| Crystal | Symmetry | Case | Method | Remark | Result | expt. |
|---|---|---|---|---|---|---|
| Ca6Mg2CuAg3 | I4mm | - | DFT-PBEsol | - | bulk modulus B_0 34 GPa | - |
| IrGa2 | Immm | - | MACE-MPA-0 (machine-learned potential) | without LO-TO splitting | highest-frequency Γ mode without LO–TO splitting 228 cm⁻¹ | - |
| Sr2ZnAs2 | P3m1 | - | DFT-HSE06 | - | calculated smallest direct gap 0.302 eV | - |
| AlGaPSb | Pmc2_1 | - | DFT-PBEsol | doubtful: the gap is so narrow that the bands may be inverted | conduction-band effective mass 0.12 m0 | - |
| PbCd3SeS3 | Cm | - | HSE06+BSE | - | electron–hole binding energy of the lowest direct excitonic state 0.333 eV; first bright exciton energy E_X 2.503 eV | - |
| MgAl2S4 | R-3m | - | M05 | - | calculated bandgap 4.29 eV | MgAl2S4 (Pnma): band gap = 4.33 eV (single crystal, 13 K, optical absorption) |
| ZnTl2SiP4 | I-42m | - | B3LYP+SOC | without LO-TO splitting | highest-frequency Γ mode without LO–TO splitting 424 cm⁻¹ | - |
| orthorhombic diantimony triselenide | - | -1% biaxial strain parallel to (100) | PET-OMat-S+D3(BJ) (machine-learned potential) | - | E_strain 1.212 meV per atom; ⟨σ_∥⟩ (tension positive) -0.762 GPa | - |
| Ga3AlP3N | Amm2 | - | TASK | - | conduction-band effective mass 0.23 m0 | - |
| BaSrTa2O6 | P4/mmm | - | r²SCAN+rVV10 | - | calculated bandgap 0.00 eV | - |
| SrCa5Te6 | C2/m | - | v2-sregTM | - | calculated smallest direct gap 2.436 eV | - |
| CaMg2P2 | P-3m1 | - | DFT-r2SCAN | - | unit-cell parameter a 4.228 angstrom; c 6.952 angstrom; density 2.324 g/cm³; average distance from each atom to its closest neighbor 2.651 angstrom; shortest bond length from Ca to its first coordination sphere 3.014 angstrom; longest Ca–X distance (X = first-shell neighbor) 3.014 angstrom | - |
| Li2MgZn | Fm-3m | - | DFT-HSE06 | - | formation enthalpy -0.09 eV per atom | - |
| YSc2GaN4 | Pm | - | DFT (LDA) | - | hole effective mass m_h* harmonically averaged over directions 0.577 m0 | - |
| ZnAl2HfO6 | R3 | - | BLYP | - | volume 10.3 A^3/atom | - |
| Ru3Zn2Si | Cmmm | with the lattice vectors of Ru3Al2Si | SevenNet-l3i5 (machine-learned potential) | - | lowest zone-center optical phonon frequency (negative if imaginary) 58.83 cm⁻¹ | - |
| Mg2Bi2O7 | C2/m | - | DFT-PBEsol | doubtful: two programs disagree under PBEsol | mean electronic dielectric constant ε_∞ 6.373; orientationally averaged refractive index in the long-wavelength limit 2.524 | - |
| HfZrV10 | C2/m | - | MACE-MPA-0 (machine-learned potential) | - | volume 15.0 A^3/atom | - |
| Al2Ga2S5Se | C2 | - | DFT-PBEsol | - | lowest zone-center optical phonon frequency (negative if imaginary) 89.54 cm⁻¹; mean electronic dielectric constant ε_∞ 9.562; orientationally averaged refractive index in the long-wavelength limit 3.092 | - |
| RbKCdO2 | I4mm | - | B3PW91 | - | calculated bandgap 3.41 eV | - |
| Cs3Ag2Cl | P4/mmm | - | DFT-PBEsol | - | formation enthalpy -0.53 eV per atom | - |
| A15 V3Pt | Pm-3n | - | MS-PBEl | - | DOS within ~0.2 eV of E_F 1.349 states/eV per atom | - |
| WNi4 | I4/m | +2% strain applied along the [100] axis | DFT-HSE06 | without LO-TO splitting | highest-frequency Γ mode without LO–TO splitting 270 cm⁻¹ | - |
| Au2HgSiSe4 | I-42m | - | DFT-r2SCAN | - | highest Γ-point phonon frequency of the simulation cell 377.9 cm⁻¹ | - |
| BaPbI | R-3m | +2% uniaxial strain along [11-20] | r²SCAN+D3(BJ) | without LO-TO splitting | highest-frequency Γ mode without LO–TO splitting 118 cm⁻¹ | - |
| A7 elemental antimony | - | - | MACE-MPA-0 (machine-learned potential) | - | volume 32.4 A^3/atom | volume = 30.14 Å³/atom (diffraction) |
| SiSn | Pmma | +2.4% biaxial strain parallel to (001) | GFN1-xTB (tight binding) | - | volume 27.3 A^3/atom | - |
| BaScSb | P4/nmm | - | DFT-PBEsol | - | DOS within ~0.2 eV of E_F 1.483 states/eV per atom; Voigt–Reuss–Hill shear modulus 12.21 GPa; Hill-averaged Young's modulus 31.50 GPa; single-crystal elastic constant C11 56.98 GPa; single-crystal elastic constant C12 30.12 GPa; single-crystal elastic constant C13 17.52 GPa | - |
| PtAl5 | I4/mcm | - | DFT-PBEsol | - | DOS within ~0.4 eV of E_F 0.252 states/eV per atom | - |
| Ba4MgS5 | R-3m | - | mBEEF | - | hole effective mass m_h* harmonically averaged over directions 1.061 m0 | - |
| MnP-type nickel monogermanide | - | +1% strain applied along the [001] axis | DFT-r2SCAN | - | volume 13.3 A^3/atom | unstrained NiGe (Pnma): volume = 13.40 Å³/atom (diffraction) |
| K3InI4 | I4/mmm | +3% strain applied along the [100] axis | mTASK | - | calculated bandgap 3.88 eV | - |